First-principles data

Within PBEsol, BaTi2O5 (space group C2) is found to have a formation energy of -3.2 eV per atom.
Al2NP (space group R3m) (-4.5% biaxial strain in the (0001) plane, other dimensions held) was studied in r2SCAN, where its theoretical band-gap energy equals 0.0 eV.
cubic Li₃PSe₄ (space group #215) was studied in revTPSS, where its average volume per atom equals 31 Å³ per atom.
Within PET-OMat-S (machine-learned potential), tetragonal BaCaMg (space group #107) is found to have a second-order elastic constant C44 of 12.73 GPa, a Voigt-Reuss-Hill Poisson ratio ν_VRH of 0.249, a longitudinal wave velocity of the polycrystalline aggregate of 3.138 km s⁻¹, a speed of sound (shear waves, polycrystal) of 1.813 km s⁻¹ and an elastic Debye temperature θ_D of 172.7 K.
Experimentally, PdCd (P4/mmm) has a volume of 16.64 Å³/atom (diffraction). Within HSE06, orthorhombic PdCd (space group #62) is found to have an average volume per atom of 17 Å³ per atom.
Within r2SCAN, monoclinic Sn₂GeSi (space group #12) is found to have a lattice parameter along the a axis of 14.06 Å, a b of 4.264 Å, a c of 7.490 Å, a mass per unit volume of 5.077 g cm⁻³, an average distance from each atom to its closest neighbor of 2.526 Å and a lattice angle β of the conventional cell of 99.81 degrees.
Within r2SCAN+rVV10, rhombohedral LiFeHf₂O₆ (space group #146) is found to have an average volume per atom of 11 Å³ per atom.
Within PBEsol, CaZn4O5 (space group C2/m) is found to have a VRH shear modulus G of 63.80 GPa, an E_Hill of 168.6 GPa, a Voigt-Reuss-Hill Poisson ratio ν_VRH of 0.321, a longitudinal wave velocity of the polycrystalline aggregate of 6.309 km s⁻¹ and a speed of sound (shear waves, polycrystal) of 3.238 km s⁻¹.